crystal & space group & system & functional & remark & result & measured \\
\hline
Co4Cu & I4/m & - & SevenNet-l3i5 (machine-learned potential) & - & shear modulus (Hill average) 73.85 GPa; Young's modulus (Hill average) 198.2 GPa; elastic constant C11 282.7 GPa; elastic constant C12 152.0 GPa; elastic constant C13 186.3 GPa; elastic constant C33 264.4 GPa & - \\
Ca6RuO8 & I4/mmm & - & LDA & - & largest spin moment on one atom 1.382 μB & - \\
BiTe3Y4 & Cmmm & - & r2SCAN & - & lattice constant a 8.767 Å; lattice constant b 12.41 Å; lattice constant c 4.391 Å; density 6.586 g/cm³; mean distance to the nearest neighbour 3.101 Å; mean distance from Te to its 6 nearest neighbours 3.103 Å & - \\
(100)-oriented orthorhombic perovskite CoF3Na surface & - & 5.6 Å film & HSE06 & not the ground state & net magnetic moment 0.60 μB/atom & - \\
CsO8S2V & P-3 & neutral hydrogen in an interstitial position, 36-atom cell & r2SCAN & - & largest shift of a host atom 0.263 Å & - \\
WInO4 & P21/c & (010) surface, 7.2 Å film & v2-sregTM & - & work function 5.30 eV & - \\
(11-20)-oriented CaGeO6Se surface & P312 & 9.8 Å film & MACE-MPA-0 (machine-learned potential) & - & surface energy 0.89 J/m2 & - \\
HgSe3Te3Zn5 & P3m1 & - & HSE06 & - & lattice constant a 4.240 Å; lattice constant c 20.87 Å & - \\
RaF2 & Fm-3m & - & r2SCAN & - & volume 21.8 Å³/atom & volume = 21.65 Å³/atom (diffraction) \\
HfMg4O12Ti2Zr & R3 & - & TPSS & - & theoretical band gap 3.55 eV & - \\
C3Hf4N3Nb2 & P2/m & neutral niobium vacancy (next to 4 C and 2 N), 24-atom cell & HSE06 & - & density of states within about 0.4 eV of the Fermi level 0.164 states/eV per atom & - \\
Cd5Hg2Se7 & P1 & neutral mercury-on-cadmium antisite defect (site 3 of 5), 28-atom cell, from the pure elements & PBEsol & - & formation energy 0.73 eV & - \\
Fe3Ir & - & thin film exposing the (100) face, about 8 Å thick ({0001} on the underlying hexagonal axes), with Mn for the outermost Fe & r2SCAN & doubtful & work function 4.80 eV & - \\
Hf3N6Ti2Zr & P4/mmm & - & r2SCAN & - & density of states within about 0.4 eV of the Fermi level 0.384 states/eV per atom & - \\
(100)-oriented B2Co2Hf surface & I4/mmm & 6.8 Å film & LDA & - & density of states within about 0.2 eV of the Fermi level 0.748 states/eV per atom & - \\
Pd3Se2 & Cmcm & (100) surface, 7.1 Å film & r²SCAN+SOC & doubtful: it includes the strain energy of another functional's geometry & surface energy 0.61 J/m2 & - \\
InN3Sc2 & Pmmn & - & r²SCAN+D3(BJ)+SOC & - & formation energy -1.49 eV/atom & - \\
BaCa3La2Nb2O12 & Pm & - & PBEsol & - & formation energy -3.11 eV/atom & - \\
Fe2Mn5Ni3 & P4/mmm & - & PET-OMat-S (machine-learned potential) & - & formation energy 0.02 eV/atom & - \\
(110)-oriented AlInN4Sc2 surface & P4mm & 6.7 Å film & HSE06 & - & ionization energy 4.26 eV & - \\
(100)-oriented inverse trirutile Cr2O6W surface & P42/mnm & 4.6 Å film & HSE06 & not the ground state & net magnetic moment 0.67 μB/atom & - \\
Si2GeSn & Imm2 & Bi substituting for Sn, 1 in 8 & r2SCAN & - & lattice constant a 4.096 Å; lattice constant b 13.45 Å; lattice constant c 7.081 Å; mean distance from the doped site to its 4 nearest neighbours 2.723 Å; change in volume per atom 0.905 % & - \\
SrPdF5 & C2/c & - & PBEsol & - & theoretical widest gap near the Fermi level 0.252 eV; theoretical gap between filled and empty levels 0.000 eV & - \\
Co2La6N & C2/m & - & SevenNet-0 (machine-learned potential) & doubtful: it relaxed to a cell whose proportions differ from the given one's by over 8% & formation energy -0.35 eV/atom & - \\
Ba2LaO6Ru & R-3 & - & mTASK & not the ground state & largest spin moment on one atom 2.257 μB & Ba2LaO6Ru (P-1): ordered moment = 1.96 μB (powder, for Ru, neutron diffraction) \\
Ta4AlC3 & P63/mmc & - & HSE12s & - & density of states within about 0.4 eV of the Fermi level 0.276 states/eV per atom & - \\
TlCu2TaS4 & Pm & Sb substituting for Ta, 1 in 4 & HSE06 & - & theoretical widest gap near the Fermi level 2.185 eV; theoretical gap between filled and empty levels 2.185 eV & - \\
Br6CaSn2 & C2/m & 2D sheet, 1 layer & r²SCAN-L & - & hole mass (harmonic mean over directions) 1.993 m_e & - \\
(10-10)-oriented Ni2RhSc3Sn3 surface & P-62m & 6.3 Å film & PET-OMat-S (machine-learned potential) & - & surface energy 1.40 J/m2 & - \\
Mo7Nb & R-3m & neutral boron in an interstitial position, 32-atom cell & vdW-DF-C09 & - & density of states within about 0.4 eV of the Fermi level 0.609 states/eV per atom & - \\
F2N2Zn & C2/m & gallium replacing zinc, 1 in 7 & r²SCAN+D3(BJ) & doubtful & substitution energy 1.77 eV & - \\
CrPd8 & I4/mmm & (100) surface, 16.4 Å film & HSE06 & not the ground state & net magnetic moment 0.18 μB/atom & - \\